Calculated properties

According to DFT-r2SCAN, trigonal Mg2Sn7Te10 (P-3m1) has a cohesive energy (E_coh) of 2.97 eV atom⁻¹ and a Fermi-level density of states of 0.287 per eV per atom.
At the r2SCAN+rVV10 level, CsBI4 (F-43m) shows an E_form of -0.59 eV atom⁻¹.
At the HSEsol level, monoclinic Mg16TcSb7N24 (Pm) shows a calculated band gap Eg of 1.26 eV.
Experimentally, Te (P3121) has a volume of 34.00 Å³/atom (diffraction). At the r2SCAN+rVV10 level, rhombohedral Te (R-3m) (spin-paired calculation) shows a volume of 31.9 Å3/atom.
According to DFT-r2SCAN, cubic Y4RhSe3 (I-43m) has a calculated density of 5.93 g/cc, a formation energy ΔEcp relative to the most competing phases of -14 meV per atom, a cohesive energy (E_coh) of 5.46 eV atom⁻¹ and a Fermi-level density of states of 0.12 per eV per atom.
At the DFT-r2SCAN level, monoclinic Sr3Mg4ON4 (C2/m) shows a net magnetic moment μ of 0.00 μB/atom.
According to DFT-HSE06, tetragonal ZnCo2F6 (P42/mnm) has a volume of 11.8 Å3/atom.
At the DFT-r2SCAN level, Ti2Pd5 (C2/c) shows a modulus of elasticity in shear of 46 GPa and a Young's modulus (Y) of 127 GPa.
According to DFT-r2SCAN, orthorhombic MgRhSn2 (Cmcm) has a bulk modulus of 94 GPa.
In the lab, SiC (R3m) shows a density of 3.21 g/cm³ (27R). In the lab, SiC (cubic, F-43m) shows a smallest direct gap of 6.0 eV (300 K). According to DFT-HSE06, 27R-SiC (R3m) has a calculated smallest direct gap of 4.20 eV, a calculated density of 3.24 g/cc and a formation energy ΔEcp relative to the most competing phases of -276 meV per atom.
At the DFT-r2SCAN level, tetragonal Pt4Au3In (P4/mmm) shows a net magnetic moment μ of 0.00 μB/atom.
At the r2SCAN+rVV10 level, the (114) surface of Li3IrPd4Cd4In4 (P4/mmm) shows a work function Φ of 4.16 eV.
According to r2SCAN+rVV10, monoclinic BiScO4 (P2/c) has a bulk modulus of 138 GPa.
At the DFT-r2SCAN level, a (110) slab of tetragonal NaMgZnAlTe4 (I-4) shows an E_surf of 0.35 J/m².
At the DFT-HSE06 level, tetragonal ordered HgGe0.5Si0.5P2 (I-4) shows a volume of 21.7 Å3/atom.
According to DFT-r2SCAN, YZn2AuO4 (P-3m1) has a calculated density of 7.15 g/cc, a formation energy ΔEcp relative to the most competing phases of 64 meV per atom and a cohesive energy (E_coh) of 4.74 eV atom⁻¹.
According to DFT-r2SCAN, tetragonal SrAg2O2 (I41/amd) has a volume of 16.7 Å3/atom.
According to DFT-r2SCAN, monoclinic CuMgBeAlS4 (P21/c) has a self-trapped hole level depth of 0.49 eV and a hole self-trapping energy of 0.22 eV.
According to DFT-r2SCAN, trigonal ReAu5Bi6Sb6 (P-3) has a bulk modulus of 76 GPa.
According to DFT-r2SCAN, a (103) slab of orthorhombic LuSc2Ge3 (Cmcm) has a work function Φ of 4.03 eV.
According to DFT-r2SCAN, tetragonal Ca15Rh(O2)16 (I4/mmm) has a net magnetic moment μ of 0.00 μB/atom.
According to r2SCAN+rVV10, tetragonal Mg8In11Sn8As27 (I-4m2) has an E_form of -0.36 eV atom⁻¹.
At the DFT-r2SCAN level, a He interstitial in trigonal NaTa7Sn2C6 (P-3m1) shows a binding energy Eb of one inserted He atom of -1.17 eV, a relaxation volume Ω_rel of an interstitial helium atom of 5.1 Å3 and a change in the cell's net magnetic moment due to a single helium interstitial of 0.00 μB.
According to RPBE, a (001) slab of tetragonal CaB2C2 (P4/mbm) (slab: large) has a H adsorption energy (RPBE) of -0.07 eV.
According to DFT-r2SCAN, tetragonal V2O5 (P4/n) has a mean surface energy of the equilibrium morphology of 0.25 J/m², a relative area of the most exposed facet family in the Wulff construction of 39 %, a flatness of the Wulff polyhedron of 2.71, an elongation of the Wulff polyhedron of 1, a Wulff shape sphericity Ψ of 0.80 and a ΔEf (5 nm particle) of -2.448 eV atom⁻¹.
According to HSE06+D3, rhombohedral ZnMnTe2 (R3m) has a net magnetic moment μ of 0.00 μB/atom.
According to r2SCAN+rVV10, monoclinic Ca11LaCd10As9Se9 (Cm) has a calculated density of 5.04 g/cc, a formation energy ΔEcp relative to the most competing phases of 29 meV per atom and a cohesive energy (E_coh) of 3.69 eV atom⁻¹.
According to r2SCAN+rVV10, orthorhombic K4NaInS4 (I222) has a bulk modulus of 23 GPa.
According to DFT-r2SCAN, monoclinic Bi5Nb3O16 (P2) has a calculated density of 7.71 g/cc, a formation energy ΔEcp relative to the most competing phases of 7 meV per atom and a cohesive energy (E_coh) of 5.17 eV atom⁻¹.
According to DFT-r2SCAN, a (101) slab of tetragonal Ni5AlP (P4/mmm) (spin-paired calculation) has a work function Φ of 4.47 eV.
At the DFT-r2SCAN level, VO(OH) (Pnma) shows a volume of 8.7 Å3/atom.
According to DFT-HSE06, rhombohedral ordered Ga1.5Al0.5O3 (R-3) has a volume of 9.3 Å3/atom.